Formula  Space group  System  Theory  Remark  Highest optical phonon frequency at Γ [cm^-1]  experiment
Al2 B2 Ga1 Sb5  Imm2  -  r2SCAN  without LO-TO splitting  522  -
stannite-type Cu2CdSiTe4  -  -2% [100] uniaxial strain  PET-MAD-S 1.6 (machine-learned potential)  without LO-TO splitting  346  -
H  Pa-3  -  HSE06+D3  without LO-TO splitting  4347  H2 (P63/mmc): highest zone-centre phonon 4150 cm⁻¹ (coherent Raman spectroscopy of the Q1(0) vibron)
Ba2 Br1 N2  C2/c  -1.6% [100] uniaxial strain  r2SCAN  without LO-TO splitting  1290  -